AM05 gives Sr2CoPt3Si4 (P-4m2) an energy of formation of -0.83 eV/atom.
MACE-MPA-0 (machine-learned potential) gives NaBa3Ta2O9 (sodium barium tantalum oxide) (P-3m1) a lowest optical phonon at the zone centre (negative if imaginary) of 53.10 cm⁻¹.
TPSS predicts that Y2CoNi4Si3 (yttrium cobalt nickel silicide) (P-4m2) (+2% [100] uniaxial strain) has a net moment of 0.22 μB/atom.
HSE06 predicts that hexagonal close-packed Ti (+1% (11-20) biaxial strain) has a calculated band gap of 0.00 eV. In experiments on unstrained Ti (P63/mmc), the band gap is 0 eV (a metal, no gap).
HSE06 predicts that Au2Cu3NiSn2 (Amm2) has a density of states within about 0.2 eV of the Fermi level of 0.295 states/eV per atom.
HSE06 predicts that Cd2FN (Fd-3m) has a calculated band gap of 0.00 eV. Experimentally, Cd2FN (alloy, Fm-3m) has an optical gap of 2.48 eV (298 K, UV-vis diffuse reflectance).
LDA+SOC predicts that intermetallic Sr2Pd3AgBi4 (P-4m2) (remark: doubtful: it includes the strain energy of another functional's geometry) has an energy of formation of -0.49 eV/atom.
PET-MAD-S 1.6 (machine-learned potential) gives Be3Cd5Se6Te2 (R3m) an elastic constant C44 of 16.34 GPa, a Poisson's ratio (Hill average) of 0.340, a longitudinal speed of sound in a polycrystal of 3.707 km/s, a transverse speed of sound in a polycrystal of 1.828 km/s and an elastic Debye temperature of 206.8 K.
PET-OMat-S+D3(BJ) (machine-learned potential) predicts that SbAsTe3 (P1) has an energy of formation of -0.02 eV/atom.
LDA predicts that intermetallic Mn3Ga (P63/mmc) (6 GPa) (remark: not the ground state; doubtful) has a volume of 10.7 Å³/atom.
r²SCAN+SOC predicts that intermetallic MoMnFeGa (F-43m) has a calculated band gap of 0.00 eV.
rMS-RPBEl gives C38H22 (P21/c) (2 GPa) a calculated smallest direct gap of 1.510 eV.
PBEsol predicts that TiNbSb (titanium niobium antimonide) (I4/mmm) has an energy of formation of -0.43 eV/atom.
rVV10 gives Cl (Pbca) (4 GPa) (remark: doubtful: it relaxed to a cell whose proportions differ from the given one's by over 8%) a volume of 22.0 Å³/atom. Measurements on Cl (Cmce) at ambient pressure find a volume of 28.86 Å³/atom (113 K, diffraction).
HSE06 gives Co2Pt4AuCu (P4mm) a calculated band gap of 0.00 eV.
DD-RSH-CAM gives Mg2PbCl6 (magnesium lead chloride) (P-31m) a calculated smallest direct gap of 6.517 eV.
MACE-MPA-0 (machine-learned potential) predicts that VNi7Ge2 (vanadium nickel germanide) (I4/mmm) has an elastic constant C44 of 77.95 GPa, a Poisson's ratio (Hill average) of 0.343, a longitudinal speed of sound in a polycrystal of 5.415 km/s, a transverse speed of sound in a polycrystal of 2.644 km/s and an elastic Debye temperature of 379.0 K.
PBE0 gives In2GaAlP4 (R3m) (+0.8% biaxial strain in the (0001) plane) a calculated band gap of 2.32 eV. Experiment gives unstrained Al0.25Ga0.25In0.5P (alloy, F-43m) a band gap of 2.25 eV (disordered alloy, at direct-indirect crossover composition).
r²SCAN+D3(BJ) predicts that ordered InGaSe1.5Te1.5 (P2/m) has a lattice constant a of 6.885 Å, a lattice constant b of 4.004 Å, a lattice constant c of 9.744 Å, a density of 6.114 g/cm³, a mean distance to the nearest neighbour of 2.637 Å and a β of the conventional cell of 90.98 °.
r²SCAN+D3(BJ) gives NbMo3Se6Te2 (P3m1) (-1.6% biaxial strain in the (0001) plane) a strain normal to the (0001) plane of 0.728 %.
HSE06 predicts that intermetallic AgCu3Al6 (P3m1) has an energy of formation of -0.10 eV/atom.
rVV10 gives C14H24Pb2 (C2/m) a volume of 10.9 Å³/atom.
PET-OMat-S (machine-learned potential) gives intermetallic ZrFeCoGa (F-43m) a shear modulus (Hill average) of 91.25 GPa, a Young's modulus (Hill average) of 230.2 GPa, an elastic constant C11 of 284.1 GPa, an elastic constant C12 of 98.99 GPa, an elastic constant C44 of 90.38 GPa and a Poisson's ratio (Hill average) of 0.261.
PBEsol gives intermetallic NiFeCo6 (Cmmm) (remark: without LO-TO splitting) a top optical phonon of 293 cm-1.
SevenNet-0 (machine-learned potential) predicts that NiPtRu6 (P4/nmm) has a volume of 13.9 Å³/atom.
HISS predicts that γ-CMo ([0001]–[11-20] shear strain: +1.8%) has a density of states within about 0.2 eV of the Fermi level of 0.139 states/eV per atom, an energy relative to the unstrained cell of 3.246 meV/atom and a shear stress of 5.755 GPa.
PBEsol predicts that intermetallic Ag3Cu2NiIn2 (R3m) (10 GPa) has a volume of 14.5 Å³/atom.
MEAM (force field) gives intermetallic Co3Cu (P-6m2) (+1.6% (0001) biaxial strain) a volume of 11.5 Å³/atom.
rev-vdW-DF2 gives CN2V2W (Fmmm) (fixed CrV2CN2 cell) a density of states within about 0.4 eV of the Fermi level of 0.710 states/eV per atom.
PBEsol gives enstatite (MgO3Si) ([010]–[001] shear strain: +1.5%) a static permittivity of 7.4. When unstrained MgO3Si (enstatite, Pbca) is measured, the static permittivity is 8.23.
mTASK gives InSnO3 (indium tin oxide) (P-31m) (-0.8% (0001) biaxial strain) a median energy of the optical transitions of 8.321 eV.
PBEsol gives ordered Ga0.8Al0.2P (R3m) (+1.6% (0001) biaxial strain) a hole mass (harmonic mean over directions) of 0.234 m_e, an energy relative to the unstrained cell of 5.843 meV/atom and a mean in-plane stress, positive in tension of 2.953 GPa.